When W18O49 (P2/m) is calculated with r2SCAN meta-GGA, the lattice constant a is 14.05 Å, the lattice constant b is 3.786 Å, the lattice constant c is 17.72 Å, the density is 7.708 g/cm³, the mean distance to the nearest neighbour is 1.885 Å and the β of the conventional cell is 110.7 °. In the lab, it shows a = 18.334, b = 3.786, c = 14.044 Å (diffraction structure determination, on the paper's own axes) and a density of 7.78 g/cm³ (γ, theoretical (X-ray) density).